| Crystal | Symmetry | Case | Method | Remark | Result | measured |
|---|---|---|---|---|---|---|
| cubic perovskite CsSrCl3 | - | - | r2SCAN+D3(BJ) | - | calculated band gap 5.7 eV | - |
| Nb5Te4 | I4/m | - | PBEsol | - | lattice constant a 10.29 Å; lattice constant c 3.640 Å | a = 10.231, c = 3.719 Å (diffraction) |
| InGaN2 | Cm | neutral interstitial gallium (Ga_i), 36 atoms per supercell, pure elements as reference | revTPSS | doubtful: it includes the strain energy of another functional's geometry | formation energy 5.3 eV | - |
| AlBAs2 | R3m | (11-20) surface plane, 12.8 Å thin film | LAK | - | electron affinity 4.4 eV | - |
| ZnSb2O6 | P42/mnm | (100) surface plane, 4.7 Å thin film | PET-OMAD-S (machine-learned potential) | - | surface energy 1.1 J/m² | - |
| Bi2InSbTe6 | - | sheet | PBEsol | doubtful | ionization energy 5.4 eV | - |
| InAlSb2 | P3m1 | (11-20) surface, 4.5 Å film | PET-OMat-S (machine-learned potential) | - | surface energy 0.3 J/m² | - |
| hexagonal Li3P | P63/mmc | substitutional silicon impurity at the phosphorus site (SiP), on 1 of 6 sublattice sites | PBE | doubtful | substitution energy 2.6 eV | - |
| Ga4PAs2Sb | Pmm2 | - | PBEsol | - | shear modulus (Hill average) 41.66 GPa; Young's modulus (Hill average) 103.7 GPa; highest zone-centre vibration of the computed cell 348.4 cm⁻¹; Poisson's ratio (Hill average) 0.244; Vickers hardness (empirical estimate) 6.291 GPa; longitudinal speed of sound in a polycrystal 4.876 km/s | - |
| Zr5SiSb3 | P63/mcm | - | LDA | - | lattice constant a 8.511 Å; lattice constant c 5.744 Å | a = 8.569, c = 5.793 Å (Mn5Si3 type, Si-filled) |
| WN | P63mc | neutral tungsten vacancy (VW), supercell size: 36 atoms, chemical potential limit: W-rich | r2SCAN | doubtful: it includes the strain energy of another functional's geometry | formation energy 1.8 eV | - |
| ZrTiCl6 | P-31m | - | LDA | - | largest spin moment on one atom 0.580 μB | - |